DFT results

Fe3Pd3CoMn (P-4m2, tetragonal) by DFT-PBEsol => atomic volume 13.0 Å3/atom
indium orthovanadate (Cmmm, orthorhombic) by DFT-PBE => atomic volume 11.6 Å3/atom [expt.: InVO4 (Cmcm): volume = 13.53 Å³/atom (diffraction)]
ordered Zr0.25Ti0.75O2 (Cm, monoclinic), +0.8% biaxial strain in the (100) plane by DFT-PBE => atomic volume 13.0 Å3/atom
FeSi-type RuSi (P213) by SCAN => atomic volume 12.8 Å3/atom
Al2LuYO6 (I-42m, tetragonal) by PBE+SOC => atomic volume 10.2 Å3/atom
PtSn2S4Se2 (P3m1, trigonal), at 4 GPa by optB88-vdW => atomic volume 21.1 Å3/atom
Ga2InN2Sb (P3m1, trigonal) by r²SCAN+rVV10 => atomic volume 17.0 Å3/atom
Sn2CdAu (P-3m1, trigonal) by PET-OMat-S (machine-learned potential) => atomic volume 26.6 Å3/atom
In2W2PC (Amm2, orthorhombic) by DFT-PBEsol => atomic volume 16.6 Å3/atom
TlZr (P4/nmm, tetragonal) by PET-OMat-S (machine-learned potential) => atomic volume 24.3 Å3/atom
AlCu (P-6m2, hexagonal), -2.25% uniaxial strain along [0001] by PET-OMAD-S (machine-learned potential) => atomic volume 13.1 Å3/atom [expt.: unstrained AlCu (C2/m): volume = 14.03 Å³/atom (diffraction)]
ordered SnS0.5Se1.5 (P3m1, trigonal) by PBE+D3(BJ) => atomic volume 24.8 Å3/atom
titanium monoaluminide (P-6m2, hexagonal) by DFT-PBEsol => atomic volume 16.2 Å3/atom
cubic CsO4Cl by PW91 => atomic volume 20.9 Å3/atom [expt.: volume = 21.01 Å³/atom (diffraction)]
In5P3As2 (Cm), -1% uniaxial strain along [001] by PET-OMAD-S (machine-learned potential) => atomic volume 26.3 Å3/atom
zinc-blende cadmium(II) oxide by SCAN => atomic volume 16.4 Å3/atom [expt.: CdO (Fm-3m): volume = 12.94 Å³/atom (diffraction)]
ordered Hf0.5Ti0.5NbN2 (P2/m, monoclinic) by DFT-r2SCAN => atomic volume 10.7 Å3/atom
TiSi2O6 (C2, monoclinic) by PET-OMAD-S+D3(BJ) (machine-learned potential) => atomic volume 13.8 Å3/atom
SnZnO2 (P4mm), at 2 GPa by SevenNet-l3i5+D3(BJ) (machine-learned potential) => atomic volume 15.2 Å3/atom
MoGeSi (I4mm), +1.6% biaxial strain in the (001) plane by DFT (LDA) => atomic volume 14.1 Å3/atom
Ti2ZrBa3O9 (P4/mmm, tetragonal), -2.4% biaxial strain in the (001) plane by rigid-ion Morse (force field) => atomic volume 13.2 Å3/atom
Mn5Nb5Si6 (P31m, trigonal), at 6 GPa by DFT-r2SCAN (remark: doubtful) => atomic volume 14.2 Å3/atom
ordered Sr0.5Ca0.5 (P4/mmm, tetragonal) by DFT-r2SCAN => atomic volume 49.6 Å3/atom
Pb5C4Ge (R3m), at 2 GPa by MACE-MPA-0 (machine-learned potential) => atomic volume 20.4 Å3/atom
ordered LiAgSe0.5Te0.5 (P4mm, tetragonal) by PBE+D3 => atomic volume 20.0 Å3/atom
CrB-type YGe (Cmcm) by DFT-r2SCAN => atomic volume 22.7 Å3/atom
AlGa4InP6 (R3, rhombohedral) by DFT-PBEsol => atomic volume 21.0 Å3/atom
Cd2SeTe (P3m1), -1.5% biaxial strain in the (0001) plane by bond-order (force field) => atomic volume 30.1 Å3/atom
Zn5CdS3Se3 (P3m1, trigonal) by Stillinger-Weber (force field) => atomic volume 22.2 Å3/atom
Ni3PtSiGe3 (Pm, monoclinic), +1.6% biaxial strain in the (001) plane by PET-OMat-S (machine-learned potential) => atomic volume 14.3 Å3/atom
Ta2O5 (Cmmm) by DFT-PBE => atomic volume 13.8 Å3/atom [expt.: Ta2O5 (Pmmm): volume = 12.73 Å³/atom (diffraction)]
3R-tungsten(IV) selenide by r²SCAN+rVV10 => atomic volume 20.7 Å3/atom [expt.: WSe2 (P63/mmc): volume = 20.15 Å³/atom (diffraction)]